DFT results

Within DFT-PBEsol, wurtzite HgTe (P6₃mc, No. 186) ((112̄0) in-plane biaxial strain of +1.5%) (remark: without LO-TO splitting) is found to have a highest zone-center phonon of 130 cm⁻¹. Experiment gives HgTe (zinc blende, F-43m) a highest zone-centre phonon of 116 cm⁻¹ (film, 1.5 K, resonant Raman scattering). Within DFT (LDA), MgSiO₃ (C2/m, No. 12) ((100) in-plane biaxial strain of +1.5%) (remark: without LO-TO splitting) is found to have a highest zone-center phonon of 1022 cm⁻¹. Experimentally, unstrained MgSiO3 (R-3) has a highest zone-centre phonon of 802 cm⁻¹ (powder, 293 K, Raman spectroscopy). Within DFT-PBE, HfZrS4 (P-4m2) (remark: without LO-TO splitting) is found to have a highest zone-center phonon of 367 cm⁻¹. NbRu (Pm-3m) (on the lattice of HfRu) was studied in DFT-PBE (remark: without LO-TO splitting), where its highest zone-center phonon equals 77 cm⁻¹. Within DFT-r2SCAN, Cd₃Se₂Te (P3m1, No. 156) (biaxially strained by +3% in the (0001) plane, cell otherwise fixed) (remark: without LO-TO splitting) is found to have a highest zone-center phonon of 177 cm⁻¹. Within DFT-r2SCAN, Ga₂AlPAs₂ (P3m1, No. 156) ((112̄0) in-plane biaxial strain of -0.75%) (remark: without LO-TO splitting) is found to have a highest zone-center phonon of 423 cm⁻¹. Within MACE-MPA-0 (machine-learned potential), Ni₂PCl (P4̄m2, No. 115) ((001) in-plane biaxial strain of +1%) (remark: without LO-TO splitting) is found to have a highest zone-center phonon of 360 cm⁻¹. RbAlO2 (Fd-3m) was studied in DFT-PBEsol (remark: without LO-TO splitting), where its highest zone-center phonon equals 942 cm⁻¹. Within DFT-PBE, CaGeMoO₆ (P312, No. 149) (remark: without LO-TO splitting) is found to have a highest zone-center phonon of 732 cm⁻¹. antiperovskite Ca₃SnO (Pm3̄m, No. 221) ((001) in-plane biaxial strain of +1.5%) was studied in optB86b-vdW (remark: without LO-TO splitting), where its highest zone-center phonon equals 318 cm⁻¹. Hg₂ZnS₃ (P3m1, No. 156) was studied in DFT-PBE (remark: without LO-TO splitting), where its highest zone-center phonon equals 300 cm⁻¹. Within PET-OMAD-S (machine-learned potential), NiCuAl₂ (P4/mmm, No. 123) ((001) in-plane biaxial strain of +4.5%) (remark: without LO-TO splitting) is found to have a highest zone-center phonon of 391 cm⁻¹.